DFT results

| formula | symmetry | expt. | functional | remark | result |
|---|---|---|---|---|---|
| rhombohedral ordered Ta0.5Nb0.5C | R-3m, No. 166 | - | r2SCAN | - | density ρ 11.06 g/cc; formation energy with respect to competing phases 18 meV/atom; atomization energy per atom 8.07 eV per atom; total density of states (TDOS) at EF 0.33 per eV per atom |
| rhombohedral Bi3InS6 | R3m, No. 160 | - | r²SCAN+rVV10 | - | net spin moment 0.0 μ_B/atom |
| YAsBr6 | R3 | - | HSE06+D3 | - | theoretical energy band gap 4.0 eV |
| tetragonal Li2CdGeO4 | I-4, No. 82 | - | r2SCAN | - | net spin moment 0.0 μ_B/atom |
| MgAu2F12 | P-4m2 | - | r²SCAN+rVV10 | - | V/N 15 Å^3/atom |
| rhombohedral NaCdTa2S4 | R-3m, No. 166 | - | r2SCAN | - | theoretical energy band gap 0.0 eV |
| monoclinic Bi2Te3 | C2/m, No. 12 | Bi2Te3 (rhombohedral tetradymite, R-3m): band gap = 0.17 eV | HSE06 | - | theoretical energy band gap 0.6 eV |
| spinel Lu2CdSe4 | - | - | r²SCAN+rVV10 | - | mh* along the heaviest direction 0.78 m_0; vertical energy spacing from the valence band edge to the next band below 0.00 eV; closest approach in energy of the next band to the lowest conduction band in the vicinity of the CBM 1.27 eV; smallest separation ΔE_min to the next band for near-edge hole states 0.00 eV; energy separation between the CBM and the opposite-spin conduction band edge 0.00 eV; abs(Ev↑ − Ev↓) 0.00 eV |
| hexagonal Sc2Tc3Si | P63/mmc, No. 194 | - | r2SCAN | - | density ρ 6.98 g/cc; formation energy with respect to competing phases 24 meV/atom; atomization energy per atom 5.77 eV per atom; total density of states (TDOS) at EF 0.60 per eV per atom |
| rhombohedral Na2H(OH) | R3m, No. 160 | - | r2SCAN | without LO-TO splitting | maximum zone-center phonon frequency (no LO-TO splitting) 3730 cm-1 |
| trigonal CuScS2 | P3m1, No. 156 | band gap = 2.05 eV (powder, diffuse reflection spectroscopy) | HSE06 | - | theoretical energy band gap 1.9 eV |
| cubic K2PtAt6 | Fm-3m, No. 225 | - | r²SCAN+rVV10 | - | formation energy -0.7 eV per atom |